First-principles data

Compound, Symmetry, Case, lab value, Functional, Remark, Result
LuAu₂, P6/mmm, +2.4% uniaxial strain along [0001], -, vdW-DF-cx, -, volume 20.4 Å³/atom
Ag₄Mg₅Ga, P4/mmm, -, -, DFT-r2SCAN, doubtful: it relaxed to a cell whose proportions differ from the given one's by over 8%, density of states within about 0.2 eV of the Fermi level 0.262 states/eV per atom
SnVS₄, P-3m1, -, -, PBEsol+DMFT, -, computed band gap 0.00 eV
Ga₄AlN₃As₂, Cm, on the lattice of In4AlN3As2, -, DFT-HSE06, "doubtful: a control may not isolate what it is meant to, or may not be quite as described", density of states within about 0.2 eV of the Fermi level 0.056 states/eV per atom
Ga₂AsP, Pmc2₁, -, -, DFT-PBEsol, -, longitudinal speed of sound in a polycrystal 5.409 km/s; transverse speed of sound in a polycrystal 3.144 km/s; elastic Debye temperature 374.5 K
Au₂Pt₇, P-31m, on the lattice of Ru2Pt7, -, AM05, -, density of states within about 0.2 eV of the Fermi level 1.244 states/eV per atom
VSn4S4Se6, P3m1, -, -, MGGAC, -, net magnetic moment 0.07 μB/atom
Ti₃HfO, Pm-3m, -, -, DFT-PBEsol, without LO-TO splitting, highest zone-center phonon frequency 518 cm-1
WCo₇, Fm-3m, -, -, DFT-PBEsol, -, elastic constant C44 184.7 GPa; largest spin moment on one atom 1.812 μB; magnetocrystalline anisotropy (positive for an easy axis) 0.000 meV/atom; magnetocrystalline anisotropy per volume (positive for an easy axis) 0.000 MJ/m³; orbital moment of the most magnetic element 0.052 μB; Poisson's ratio (Hill average) 0.301
BaIn2, P6/mmm, -, -, WC, -, density of states within about 0.2 eV of the Fermi level 0.680 states/eV per atom; mean Fermi velocity 5.552 10⁵ m/s
Zr₃Sc₃Rh₄In₆, Amm2, -, -, DFT-r2SCAN, -, volume 20.0 Å³/atom
Al₄S₄SeTe, C2/m, -, -, DFT-PBEsol, -, volume 24.4 Å³/atom
PtCuO2, R-3m, -, -, SevenNet-0 (machine-learned potential), -, volume 11.0 Å³/atom
Mo₄IrRhCo₂, P4/mmm, -, -, DFT-HSE06, -, formation energy 0.09 eV/atom
Hf₅PbSe₈, C2/m, -, -, rVV10, -, volume 24.1 Å³/atom
In₃GaS₄, Cm, -2% biaxial strain in the (100) plane, -, r²SCAN+D3(BJ), -, computed band gap 1.69 eV
Ru₅NiSi₆, C2/m, -2% uniaxial strain along [010], -, DFT-PBEsol, -, volume 12.1 Å³/atom
NiAs-type NbS, P63/mmc, -, -, DFT-PBEsol, -, density of states within about 0.2 eV of the Fermi level 0.663 states/eV per atom; mean Fermi velocity 5.414 10⁵ m/s; shear modulus (Hill average) 110.6 GPa; Young's modulus (Hill average) 280.1 GPa; elastic constant C11 278.2 GPa; elastic constant C12 144.8 GPa
L12 Pt3Sn, Pm-3m, -1% uniaxial strain along [111], unstrained Pt3Sn (Pm-3m): volume 16.00 Å³/atom (diffraction), AM05, -, volume 15.9 Å³/atom
NaAlTe₂, P-3m1, -, -, DD-r²SCANH, -, computed smallest direct gap 2.065 eV
FeRhPtAu₅, Pmm2, -, -, SOGGA, -, volume 15.5 Å³/atom
C₂H₉N₁₁O₈, C2/c, at 0.5 GPa, "C2H9N11O8 (C2/c) at ambient pressure: volume 9.33 Å³/atom (200 K, diffraction)", r²SCAN+D3(BJ), -, volume 8.8 Å³/atom
Sr₂Sc₂O₅, Pbam, at 6 GPa, -, OFR2, -, volume 13.4 Å³/atom
zincblende SiSn, -, +0.75% biaxial strain in the (111) plane, -, DFT-r2SCAN, without LO-TO splitting, highest zone-center phonon frequency 347 cm-1
Ta₄AuC₂As, P-6m2, -1.6% biaxial strain in the (0001) plane, -, DFT-r2SCAN, -, computed band gap 0.00 eV
In₃NSb₂, Cm, -, -, mBEEF, doubtful: it includes the strain energy of another functional's geometry, formation energy 0.24 eV/atom
W2CrSe4Te2, P3m1, at 6 GPa, -, r²SCAN+rVV10, -, volume 20.3 Å³/atom
Mg₂Co₂Si, P4/mbm, -, -, DFT (LDA), doubtful: it includes the strain energy of another functional's geometry, formation energy -0.30 eV/atom
Si₃TeO₈, C2, on the lattice of TeSe3O8, -, DFT-r2SCAN, -, mean electron effective mass 1.75 m_e
Pd3Si, Pm-3m, -, -, DFT-r2SCAN, -, volume 14.2 Å³/atom
RuAg7, I4/mmm, -, -, vdW-DF2, -, net magnetic moment 0.00 μB/atom
C₁₀H₁₂N₂, Cc, at 2 GPa, "C10H12N2 (Cc): a = 5.113, b = 16.402, c = 10.171 Å (single crystal, 100 K, single-crystal X-ray diffraction, on the paper's own axes)", r²SCAN+D3(BJ), doubtful, lattice constant b 16.60 Å